Calculated properties

rock-salt hafnium nitride; GGA-PBE (remark: without LO-TO splitting); ω_max(Γ): 497 1/cm
orthorhombic phosphorus pentaselenide (P₂Se₅) (space group Fdd2, No. 43), under biaxial strain of -1.2% in the (100) plane; optB88-vdW; strain-induced change in total energy: 0.655 meV/atom; half-trace of the in-plane stress tensor (compression negative): -0.315 GPa
monoclinic ordered Ge₀.₇₅Si₁.₂₅C (space group Pm, No. 6), under biaxial strain of -2.4% in the (100) plane; r²SCAN (remark: doubtful); strain-induced change in total energy: 11.38 meV/atom
cubic Li₂IrCd intermetallic (space group F4̄3m, No. 216); GGA-PBEsol; electronic density of states near the Fermi level (within about 0.2 eV): 0.337 states/eV per atom; mean Fermi speed: 5.484 10⁵ m/s; Voigt–Reuss–Hill shear modulus: 21.90 GPa; Hill-averaged Young's modulus: 60.50 GPa; elastic constant C11: 91.13 GPa; elastic constant C12: 81.63 GPa
trigonal Hf₂SSe₂Te (space group P3m1, No. 156), P3m1 atomic arrangement with 10% mixed pairs; PBE+D3(BJ); electronic density of states near the Fermi level (within about 0.4 eV): 0.181 states/eV per atom; relative energy vs. the P3m1 ordering with 20% heteroatomic pairs: -3.011 meV/atom
Si (space group Ia-3); PBE0; computed VBM–CBM gap: 0.00 eV [measured: band gap = 0.03 eV (BC8, direct)]
orthorhombic manganese telluride (MnTe) (space group Cmcm, No. 63), ε = +2.4% along [010], all other strain components zero; GGA-PBE; net spin moment: 0.00 Bohr magnetons per atom
monoclinic TiTaNb₅N₇ (titanium tantalum niobium nitride) (space group Cm, No. 8); MACE-MPA-0 (machine-learned potential); formation energy per atom: -1.08 eV per atom
TaNbSb2O10 (space group Pm), -1.2% biaxial strain in the (001) plane; PET-MAD-S 1.6 (machine-learned potential); mean atomic volume: 13.5 Å3/atom
tetragonal CoNiZnSn intermetallic (space group P4mm, No. 99), under biaxial strain of -2.4% in the (001) plane; DFT-LDA; electronic density of states near the Fermi level (within about 0.2 eV): 0.704 states/eV per atom; near-EF spin polarization: -5.84 %; maximum site-projected spin moment: 0.458 Bohr magnetons
trigonal lutetium fluoride (LuF₃) (space group P3̄m1, No. 164), under +4.5% shear between [11̄00] and [112̄0]; GGA-PBEsol; frequency of the lowest Γ-point optical mode (negative values denote imaginary frequencies): 121.2 1/cm; mean electronic dielectric constant ε∞: 2.473; directionally averaged long-wavelength refractive index: 1.573 [measured: unstrained LuF3 (Pnma): electronic permittivity = 2.453 (along c, 295 K, polarized infrared reflectance), refractive index = 1.525 (at 589 nm)]
monoclinic Mg₂CuGeO₄ (space group Cm, No. 8), uniaxial strain ε = +0.75% along [001]; optB88-vdW; computed VBM–CBM gap: 0.00 eV
tetragonal ordered Hf₀.₅Ti₀.₅O₂ (space group I4̄m2, No. 119); GGA-PBEsol; mean atomic volume: 12.5 Å3/atom
hexagonal Ti₂Cr₂AlN₃ (titanium chromium aluminum nitride) (space group P6₃mc, No. 186); MACE-MPA-0 (machine-learned potential); formation energy per atom: -0.94 eV per atom
tetragonal Ba₂ZrSnO₆ (barium zirconium tin oxide) (space group P4/mmm, No. 123); MACE-MPA-0 (machine-learned potential); frequency of the lowest Γ-point optical mode (negative values denote imaginary frequencies): 79.59 1/cm
2H-tungsten diselenide, under +3% shear between [11̄00] and [0001]; PBE+D3(BJ); average nearest-neighbor distance ⟨dNN⟩: 2.534 Å; minimum first-shell coordination distance d_min of W: 2.533 Å; distance from W to its farthest first-shell neighbor: 2.538 Å
Al4TeSe2S (space group P3m1); PBE0@PBE; computed Eg (direct): 2.680 eV
AuCu3-type YSn3 (space group Pm-3m), -2.4% uniaxial strain along [111]; DFT-LDA (remark: doubtful); electronic density of states near the Fermi level (within about 0.2 eV): 0.489 states/eV per atom
cubic AuLiGa intermetallic (space group F4̄3m, No. 216); GGA-PBEsol; formation energy per atom: -0.33 eV per atom
hexagonal HfVS₄ (hafnium vanadium sulfide) (space group P6̄m2, No. 187), spin-restricted; vdW-DF-C09 (remark: doubtful: it includes the strain energy of another functional's geometry); energy difference E − EFM (reference initialized as FM): 32.50 meV per V atom
trigonal Ag₂Ga₂SSe₃ (space group P3m1, No. 156), in the In₂Ga₂SSe₃ lattice; PBE+D3(BJ); electronic density of states near the Fermi level (within about 0.2 eV): 0.732 states/eV per atom
monoclinic Pt₇NiGe₄Si₄ (space group Pm, No. 6); SevenNet-l3i5 (machine-learned potential); mean atomic volume: 15.8 Å3/atom
cubic niobium arsenide (NbAs) (space group Fm3̄m, No. 225); GGA-PBE; K0: 145 GPa [measured: NbAs (tetragonal, I41md): bulk modulus = 179.6 GPa (powder, 300 K, high-pressure XRD)]
ScZn3B (space group Pm-3m); GGA-PBE; mean atomic volume: 15.1 Å3/atom
monoclinic SnSSe (space group Cm, No. 8), under biaxial strain of -1% in the (001) plane; DFT-LDA (remark: doubtful: the k-points may have missed a band edge, or a crossing of bands); electron effective mass: 0.34 m0
trigonal ordered SnS₀.₅Se₁.₅ (space group P3m1, No. 156); mBJ; electron effective mass: 0.35 m0
monoclinic ordered Ge₀.₃₁₂₅Si₀.₆₈₇₅ (space group Pm, No. 6), under biaxial strain of +2% in the (010) plane; Tersoff (force field); strain-induced change in total energy: 9.431 meV/atom; half-trace of the in-plane stress tensor (compression negative): 3.519 GPa
monoclinic Sn₄AsF₄Cl (space group Cm, No. 8), under biaxial strain of +1% in the (010) plane; HSE06@PBE; computed Eg (direct): 1.089 eV
anatase titanium dioxide, uniaxial strain ε = +0.5% along [110]; GFN1-xTB (tight binding); mean atomic volume: 10.2 Å3/atom [measured: unstrained TiO2 (I41/amd): volume = 11.37 Å³/atom (298 K, diffraction)]
tetragonal TaSiGe₂ (space group P4̄m2, No. 115); DFT-LDA; electronic density of states near the Fermi level (within about 0.2 eV): 0.748 states/eV per atom; mean Fermi speed: 3.468 10⁵ m/s
tetragonal Na₅NiSO₂ (space group P4/mmm, No. 123), under biaxial strain of -2% in the (100) plane; GGA-PBEsol; electronic density of states near the Fermi level (within about 0.2 eV): 0.610 states/eV per atom; near-EF spin polarization: -100 %; maximum site-projected spin moment: 0.769 Bohr magnetons; strain-induced change in total energy: 5.450 meV/atom; half-trace of the in-plane stress tensor (compression negative): -2.396 GPa
rhombohedral LaAgO₂ (lanthanum silver oxide) (space group R3̄m, No. 166), at p = 5 GPa; GGA-PBEsol; frequency of the lowest Γ-point optical mode (negative values denote imaginary frequencies): 85.54 1/cm; mean electronic dielectric constant ε∞: 5.056; directionally averaged long-wavelength refractive index: 2.249